| Compound | Symmetry | Case | experiment | Functional | Calculated band gap [eV] |
|---|---|---|---|---|---|
| Pd2AlGe | P21/c | - | - | r²SCAN | 0.0 |
| Cr3Hf2Ta3C8 | P2/m | +4.5% axial strain along [001] at fixed cross-section | - | HSE | 0.0 |
| HfNbS2Te2 | P3m1 | - | - | LDA | 0.0 |
| Ru4AuGa5 | P4/mmm | - | - | HISS | 0.0 |
| KCaTa2O6 | Cmmm | - | - | GAM | 0.0 |
| C4H12Ge | Pnma | - | - | HISS | 7.5 |
| NaHg2GaS4 | C2 | - | - | HSE | 1.9 |
| PbIn2SnO6 | R-3 | at 3 GPa | - | GGA-PBEsol | 1.7 |
| Ti5Si | R32 | at 7.5 GPa | - | rSCAN | 0.0 |
| Sc6TeO12 | R-3 | at 8 GPa | - | PBE0 | 6.5 |
| MnNb2O6 | P42/mnm | constrained to the CuNb2O6 lattice | - | evGW0@r²SCAN | 1.9 |
| ThCr2Si2-type BaRh2As2 | I4/mmm | - | - | LDA | 0.0 |
| LaTeSe2O | P4/nmm | +2.25% (001) biaxial strain, out-of-plane dimension fixed | - | HSE | 0.0 |
| Ge2SeTe | Cm | - | - | r²SCAN-L | 0.7 |
| NbAs2 | C2/m | (001) biaxial strain, ε = -1.2% | unstrained NbAs2 (C2/m): band gap = 0 eV (a metal, no gap) | GGA-PBEsol | 0.0 |
| VInSbF6 | P3 | uud state | - | GGA-PBEsol | 0.7 |
| Ti2Cr2N3 | I4/mmm | +4.5% shear deformation between [110] and [001] | - | GGA-PBEsol | 0.0 |
| YSbS | Pmmn | constrained to the YAsS lattice | - | HSE | 0.0 |
| ReSTe | F-43m | (111) biaxial strain, ε = +1% | - | HSE | 0.4 |
| Li2TiN2 | P-3m1 | - | - | r²SCAN | 1.2 |
| K2BaPtO4 | I-4m2 | (001) biaxial strain, ε = +2% | - | r²SCAN | 0.0 |
| SiO2 | P21/c | - | SiO2 (phase not stated): band gap = 9.0 eV (300 K) | HSE | 7.5 |
| CoAu3 | Pm-3m | constrained to the CoPt3 lattice | - | HSE | 0.0 |
| Y3PtAg2 | P4/mmm | - | - | HSEsol | 0.0 |